Simulation summary

- Ni8Ge3Si [Imm2], at 3 GPa: DFT (PBEsol) density of states N(E) averaged over approximately EF ± 0.4 eV 0.522 states/eV per atom
- Hf3TaFe8 [P3m1]: WC density of states N(E) averaged over approximately EF ± 0.4 eV 1.043 states/eV per atom, spin polarization near the Fermi level -9.14 %, maximum site-projected spin moment 1.698 μB [expt.: Hf3TaFe8 (P63/mmc): ordered moment 1.02 μB (for Fe, 2 K, neutron powder diffraction)]
- Fe3N4 [Fd-3m]: AM05+U density of states N(E) averaged over approximately EF ± 0.4 eV 0.404 states/eV per atom, spin polarization near the Fermi level 51.05 %, maximum site-projected spin moment 3.665 μB
- NbSi7C8 [P3m1]: GFN1-xTB (tight binding) density of states N(E) averaged over approximately EF ± 0.4 eV 0.200 states/eV per atom